crystal; space group; case; method; remark; result; lab value
cubic Cs₂SiH₆; Fm3̄m, #225; -; GAM; without LO-TO splitting; highest Γ-point phonon frequency 1746 cm^-1; -
orthorhombic ordered Na₀.₇₅Li₀.₂₅Se; Amm2, #38; -; vdW-DF3-opt2; doubtful; CBM effective mass 0.54 m_e; -
higher manganese silicide Mn₄Si₇; -; ε_[001] = +1.6%, uniaxial; PBEsol; doubtful; "average high-frequency dielectric constant 26.85; n_avg (long-wavelength limit, mean over directions) 5.182"; -
orthorhombic HgCl₂; Pnma, #62; +3% (100) biaxial strain; GW (G0W0@PBE); -; calculated minimum direct band gap 5.330 eV; unstrained HgCl2 (Pnma): optical gap = 4.45 eV (300 K, optical absorption edge)
triclinic Pt₂NiPdSe₈; P1̄, #2; same cell size and shape as Pt₂NiPdS₈; r2SCAN+rVV10; -; calculated Eg 0.00 eV; -
tetragonal TaGeNi₁₂Ga₂; I4/mmm, #139; -; MACE-MPA-0 (machine-learned potential); -; "GH 85.29 GPa; Young's modulus (Voigt–Reuss–Hill average) 222.3 GPa; single-crystal elastic constant C11 319.7 GPa; single-crystal elastic constant C12 91.70 GPa; single-crystal elastic constant C13 153.7 GPa; single-crystal elastic constant C33 257.1 GPa"; -
cubic SrAlO₃; Pm3̄m, #221; -; HSE06; -; mean density of states in a window of roughly ±0.2 eV centred on EF 0.443 states/eV per atom; -
trigonal Mg₃Cd₃Se₄Te₂; P3m1, #156; -; r2SCAN; without LO-TO splitting; highest Γ-point phonon frequency 319 cm^-1; -
orthorhombic TaNbPt; Fmmm, #69; -; PBEsol; -; "mean density of states in a window of roughly ±0.2 eV centred on EF 0.841 states/eV per atom; GH 100.5 GPa; Young's modulus (Voigt–Reuss–Hill average) 264.6 GPa; Poisson's ratio from the Hill-averaged bulk and shear moduli 0.317; longitudinal wave velocity of the polycrystalline aggregate 5.000 km/s; vt (polycrystal) 2.589 km/s"; -
C15 ZrCo₂; -; +1.5% (001) biaxial strain; MACE-MPA-0 (machine-learned potential); -; "E_strained − E_unstrained 3.112 meV/atom; avg. in-plane stress (+ = tension) 2.299 GPa"; -
tetragonal TiO₂; P4₂/mnm, #136; same cell size and shape as SnO₂; PBEsol; -; "GH 74.19 GPa; Young's modulus (Voigt–Reuss–Hill average) 173.8 GPa; single-crystal elastic constant C11 135.0 GPa; single-crystal elastic constant C12 22.92 GPa; single-crystal elastic constant C13 80.85 GPa"; unstrained TiO2 (rutile, P42/mnm): shear modulus = 115 GPa, Young's modulus = 290 GPa, C11 = 271.43 GPa (single crystal, 298 K), C12 = 177.96 GPa (single crystal, 298 K), C13 = 149 GPa (single crystal, 293 K)
cubic Cr; Im3̄m, #229; +0.5% (001) biaxial strain; TPSS; -; volume per atom 11.3 Å^3/atom; unstrained Cr (Im-3m): volume = 11.99 Å³/atom (diffraction)
rhombohedral ScBi₂S₄; R3̄m, #166; -; r2SCAN+rVV10; -; mean density of states in a window of roughly ±0.2 eV centred on EF 0.393 states/eV per atom; -
tetragonal FeCo₂Ga₃; P4/mmm, #123; -; WC; -; calculated Eg 0.00 eV; -
rhombohedral LuY₂Fe₉; R3̄m, #166; -; SOGGA; -; magnetic moment 1.22 Bohr magnetons per atom; -
chalcopyrite MgSiAs2; I-42d; +2.25% shear strain between [100] and [001]; HSE06; -; calculated Eg 1.81 eV; unstrained MgSiAs2 (I-42d): band gap = 1.83 eV
monoclinic SnPd₂SbBi₂; Cm, #8; -; PET-MAD-S 1.6 (machine-learned potential); doubtful: it relaxed to a cell whose proportions differ from the given one's by over 8%; lowest ω_opt(Γ) (< 0 if imaginary) 33.17 cm^-1; -
orthorhombic Ti₂Pt₃Ni₃; Pmmm, #47; -; PET-OMat-S (machine-learned potential); -; enthalpy of formation -0.71 eV atom⁻¹; -
ZrNi4Sb; F-43m; +1.2% biaxial strain in the (001) plane; SOGGA; -; magnetic moment 0.16 Bohr magnetons per atom; -
triclinic C₆H₁₆CoN₁₀O₈; P1̄, #2; -; r2SCAN+rVV10; -; maximum site-projected spin moment 2.681 Bohr magnetons; -
HfSn2Se6; C2/m; -; HSE06+D3(BJ); -; calculated minimum direct band gap 1.117 eV; -
orthorhombic BaP₂O₄H₄; Ccce, #68; ε_[001] = -1%, uniaxial; rev-vdW-DF2; -; CBM effective mass 0.74 m_e; -
Cd4Ag4Bi3Sb; I4mm; -; r2SCAN; -; bulk modulus K 60 GPa; -
IrTl2SbO8; Cmmm; -; LDA; doubtful: the smearing may have much effect on the result; "spin polarisation of the electronic states near the Fermi level 8.25 %; maximum site-projected spin moment 0.359 Bohr magnetons"; -